Task: estimate the SevenNet-0 (machine-learned potential) result for Se_N (next to 3 Hf and 3 Ti) in HfTi₂N₃ (P3̄m1, #164) (1 in every 12 substituted).
Answer: substitutional energy 4.4 eV

Q: What does DFT (LDA) give for Cl substituting for Se in Se (P3121) (under -2.25% of biaxial strain in the (0001) plane, 1 in 27)?
A: The substitutional energy is 0.1 eV.

Task: estimate the DFT (PBE) result for K₄Pb₂P₂BrCl (Immm, #71).
Answer: cell length a 6.646 Å, b-axis length 10.20 Å, mean Cl–neighbor distance (6 nearest neighbors) 3.147 Å and mean Br–neighbor distance (6 nearest neighbors) 3.279 Å

Q: What does DFT (LDA) give for the (112̄0) face of Al₂NP (P3m1, #156) (8.7 Å thick)?
A: The surface energy is 0.5 J/m².

Task: estimate the HSE06@PBE result for neutral As_Sb in Ga₄PAs₂Sb (Pmm2, #25) (supercell size: 32 atoms).
Answer: computed maximum bandgap in the neighbourhood of the Fermi energy 0.973 eV and computed energy separation between the highest filled and lowest empty states 0.973 eV

When bulk ZrO2 (monoclinic, P21/c) is measured, the smallest direct gap is 5.3 eV (electron energy loss spectroscopy).
Q: What does DFT (PBE) give for the (110) face of anatase-type zirconia (8.5 Å thick)?
A: The computed lowest direct band-gap energy E_dir is 3.637 eV.

As measured, Ag (Fm-3m) has a mean surface energy of 1.14 J/m² (crystal-vapour).
Q: What does revPBE give for the (10-10) surface of hcp Ag (P63/mmc) (7.4 Å film) (remark: doubtful: it includes the strain energy of another functional's geometry)?
A: The surface energy is 0.6 J/m².

Q: What does RPBE give for Cs3KNa4Se4 (P-43m) (remark: doubtful: it includes the strain energy of another functional's geometry)?
A: The formation energy referenced to the F4̄3m phases of KNaSe and CsNaSe is 5.987 meV/atom.

Task: estimate the DFT (LDA) result for ScNi₆C₂S₂ (Pm, #6).
Answer: average DOS within approximately ±0.4 eV of the Fermi level 0.543 states/eV per atom

When SiO2 (quartz, P3121) is measured, the mean surface energy is 0.78 J/m² (powder).
Q: What does DFT (PBE) give for the (0001) face of quartz (silica) (P3₁21, #152) (7.3 Å thick)?
A: The surface energy is 2.2 J/m².

Q: What does DFT (PBEsol) give for Al_Zn in LiNbO3-type zinc metatitanate (1 in every 8 substituted)?
A: The cell length a is 5.056 Å, the lattice constant c is 13.73 Å, the average distance from the dopant site to its 6 nearest neighbors is 1.930 Å and the change in average atomic volume is -0.854 %.

Task: estimate the DFT (LDA) result for F substituting for O in a sheet of SnO (5.56% F).
Answer: average DOS within approximately ±0.4 eV of the Fermi level 0.160 states/eV per atom